{"compound": "La5YMo2O12", "space_group": "P1", "method": "HSE06", "remark": "not the ground state", "electron band mass [mₑ]": 1.81}
{"compound": "orthorhombic LaTaO4", "system": "-3.6% biaxial strain parallel to (010), zero out-of-plane strain", "method": "PBEsol", "remark": "without LO-TO splitting", "top zone-centre optical mode [1/cm]": 839, "observed": "unstrained LaTaO4 (P21/c): highest zone-centre phonon = 832 cm⁻¹ (polycrystal, 97.5% dense, infrared reflectivity fit)"}
{"compound": "ZrTiSnS6", "space_group": "P3m1", "system": "-1% [11-20] uniaxial strain", "method": "PET-OMAD-S+D3(BJ) (machine-learned potential)", "atomic volume [Å3/atom]": 19}
{"compound": "Au2AgZn", "space_group": "P4/mmm", "method": "r2SCAN", "atomic volume [Å3/atom]": 17}
{"compound": "Hf2TiSe6", "space_group": "R-3", "method": "HSE06+D3(BJ)", "atomic volume [Å3/atom]": 23}
{"compound": "Ca2BrCl7", "space_group": "P1", "method": "PBEsol", "E_f [eV per atom]": -1.5}
{"compound": "chalcopyrite ZnGeAs2", "system": "-3% [100] uniaxial strain", "method": "LDA", "strain energy [meV/atom]": 4.741, "uniaxial tensile stress (negative in compression) [GPa]": -2.247}
{"compound": "Ti3AlC2", "space_group": "P63/mmc", "method": "PBEsol", "phonon contribution to the basal-plane electrical resistivity at 300 K [μΩ cm]": 11.80, "ρph(300 K) along c [μΩ cm]": 61.74, "λ": 0.185, "electron mean free path (EMFP) at 300 K [nm]": 12.16, "observed": "resistivity = 38.7 μΩ cm (312 MAX phase, 300 K), resistivity = 99 μΩ cm (ceramic, along c)"}
{"compound": "Cu6AlGe", "space_group": "P-6m2", "method": "PBEsol", "frequency of the lowest Γ-point optical mode (negative values denote imaginary frequencies) [1/cm]": 108.8, "phonon contribution to the basal-plane electrical resistivity at 300 K [μΩ cm]": 6.931, "ρph(300 K) along c [μΩ cm]": 5.386, "λ": 0.288, "electron mean free path (EMFP) at 300 K [nm]": 14.07}
{"compound": "trigonal Mg3Sb2", "method": "PBEsol+D3", "atomic volume [Å3/atom]": 25, "observed": "volume = 26.18 Å³/atom (diffraction)"}
{"compound": "Cu3GeN", "space_group": "Pm-3m", "method": "PBEsol", "frequency of the lowest Γ-point optical mode (negative values denote imaginary frequencies) [1/cm]": -78.15}
{"compound": "ZrSc2Pt3Pd3In3", "space_group": "Imm2", "system": "-1% (100) biaxial strain", "method": "r2SCAN", "frequency of the lowest Γ-point optical mode (negative values denote imaginary frequencies) [1/cm]": 11.99}
{"compound": "K2NaAgF6", "space_group": "Fm-3m", "method": "SevenNet-0 (machine-learned potential)", "atomic volume [Å3/atom]": 16}
{"compound": "Ba2PdGe", "space_group": "R3m", "method": "PBEsol", "frequency of the lowest Γ-point optical mode (negative values denote imaginary frequencies) [1/cm]": 57.90, "phonon contribution to the basal-plane electrical resistivity at 300 K [μΩ cm]": 46.96, "ρph(300 K) along c [μΩ cm]": 161.5, "λ": 0.222, "electron mean free path (EMFP) at 300 K [nm]": 7.623}
{"compound": "MnCrAl", "space_group": "P4/nmm", "method": "PBEsol", "B0 [GPa]": 211}
{"compound": "SrPb2SiCl2", "space_group": "C2/m", "method": "LDA", "ω_max(Γ) of the simulation cell [1/cm]": 326.1}
{"compound": "MgZr3", "space_group": "Pmm2", "method": "r2SCAN", "lattice parameter a [Å]": 3.124, "cell parameter along the b axis [Å]": 5.256, "lattice constant c [Å]": 5.588, "mass density [g/cm^3]": 5.392, "average nearest-neighbour interatomic distance [Å]": 3.124}
{"compound": "Ag2Al", "space_group": "Fm-3m", "method": "LDA", "atomic volume [Å3/atom]": 18}
{"compound": "Au2Al", "space_group": "P-62m", "method": "HISS", "calculated E_gap [eV]": 0.0, "observed": "Au2Al (phase not stated): band gap = 0 eV (metallic, no gap)"}
{"compound": "Be4ZrTi", "space_group": "Immm", "system": "-1% biaxial strain in the (001) plane", "method": "SOGGA", "atomic volume [Å3/atom]": 12}
{"compound": "ordered Rb0.5Li2.5Bi", "space_group": "P3m1", "method": "PBEsol", "VRH shear modulus G [GPa]": 10.14, "Young's modulus (Voigt–Reuss–Hill average) [GPa]": 25.43, "elastic modulus C11 [GPa]": 49.35, "elastic modulus C12 [GPa]": 11.69, "elastic modulus C13 [GPa]": 3.29, "elastic modulus C33 [GPa]": 28.27}
{"compound": "ZrPtZn2", "space_group": "F-43m", "method": "PET-OMAD-S (machine-learned potential)", "remark": "without LO-TO splitting", "top zone-centre optical mode [1/cm]": 207}
{"compound": "ordered Zn0.5Hg0.5Te", "space_group": "P3m1", "method": "PET-OMAD-S (machine-learned potential)", "mean κ_lat (T = 300 K) [W m⁻¹ K⁻¹]": 1.196, "κL (⊥ c, 300 K) [W m⁻¹ K⁻¹]": 1.384, "c-axis component of the lattice thermal conductivity tensor at 300 K [W m⁻¹ K⁻¹]": 0.820, "average lattice thermal conductivity of the isotopically pure crystal at 300 K [W m⁻¹ K⁻¹]": 1.203}
{"compound": "alpha-Mg2C3", "method": "PBEsol", "E_f [eV per atom]": 0.2, "observed": "formation enthalpy = 79.5 kJ/mol (298 K)"}